Simulation summary

* K₂Li₂TiSe₄ [No. 21], same cell size and shape as K₂Li₂TiTe₄: GGA-PBEsol lowest zone-center optical phonon frequency (negative if imaginary) -25.86 1/cm, average electronic part of the relative permittivity 3.800, mean long-wavelength refractive index 1.949
* W2Al2SO7 [Imm2]: GGA-PBEsol formation energy -2.08 eV per atom
* MgSc₂Pd₃ [No. 123], +3.6% strain along [110], no Poisson relaxation: PET-OMat-S (machine-learned potential) lowest zone-center optical phonon frequency (negative if imaginary) 67.14 1/cm
* ZrRhPdPt [No. 47]: BEEF-vdW lowest zone-center optical phonon frequency (negative if imaginary) 119.3 1/cm
* CdHg₃TeSe₃ [No. 8]: GGA-PBEsol lowest zone-center optical phonon frequency (negative if imaginary) 20.89 1/cm
* CoCu₈ [No. 139]: r²SCAN N(E) within ~0.2 eV of EF 0.336 states/eV per atom, spin polarisation near the Fermi level -9.48 %, largest on-site spin moment 1.861 μ_B
* BaTaRuAs2 [I-4m2]: SevenNet-0 (machine-learned potential) lowest zone-center optical phonon frequency (negative if imaginary) -53.26 1/cm
* Mg₆S₅Se [No. 164]: HSE conduction-band effective mass 0.33 m₀
* In4GaSb5 [Imm2]: GGA-PBEsol formation energy -0.07 eV per atom
* Sc₂Ag₄Cu₂B [No. 139]: r²SCAN formation energy 0.11 eV per atom
* Cd₂Zn₃SSe₄ [No. 160]: AM05 (remark: doubtful: it includes the strain energy of another functional's geometry) formation energy -0.62 eV per atom
* Al₄NAs₂Sb [No. 121], external pressure of 0.5 GPa: r²SCAN (remark: without LO-TO splitting) highest optical phonon frequency at Γ 587 1/cm
* Cd₄MgS₅ [No. 119]: r²SCAN harmonic mean of the directional hole effective masses 0.467 m₀
* KGaSe₂ [No. 15], ε_biax = +1.6% in the (001) plane: GGA-PBEsol calculated minimum direct energy gap 2.369 eV
* TiZrIn [No. 107]: GGA-PBEsol (remark: doubtful: the cell is unstable against strain in DFT) C11 101.7 GPa, C12 133.9 GPa, C13 99.21 GPa, C33 125.1 GPa, C44 98.07 GPa
* Cu2O [Pn-3m]: optB88-vdW atomic volume 13.2 Å³ per atom [experiment: volume = 12.96 Å³/atom (diffraction)]
* Rb₆OTe₂ [No. 225]: DFT-LDA conduction-band effective mass 0.25 m₀
* Ni₇Ge [No. 225]: DFT-LDA formation energy -0.16 eV per atom
* BaNiO₃ [No. 186], ε_biax = -1% in the (0001) plane: GGA-PBEsol lattice constant a 5.531 Å, c lattice constant 4.804 Å, ρ 6.367 g/cm^3, mean nearest-neighbour distance 2.047 Å, shortest O nearest-neighbour distance 1.865 Å, first-shell O bond distance (max.) 1.868 Å [experiment: unstrained BaNiO3 (P63mc): a = 5.631, c = 4.808 Å (diffraction)]
* InSb [No. 63], ε_biax = +2.4% in the (010) plane: DFT-LDA N(E) within ~0.4 eV of EF 0.444 states/eV per atom
* KMg4SbBi2 [P4/mmm]: PET-OMAD-S (machine-learned potential) atomic volume 30.4 Å³ per atom
* K₅H₃F₂ [No. 12]: PET-MAD-S 1.6 (machine-learned potential) G_VRH 14.75 GPa, VRH Young's modulus 35.66 GPa, Poisson's ratio (Voigt–Reuss–Hill average) 0.209, polycrystalline longitudinal sound velocity 4.582 km/s, polycrystalline transverse sound velocity 2.780 km/s, elastic Debye temperature θD 333.8 K
* Ag₂PbSe₂Te [No. 36]: GGA-PBEsol atomic volume 29.6 Å³ per atom
* WIr7 [Fm-3m]: GGA-PBEsol bulk modulus B0 384 GPa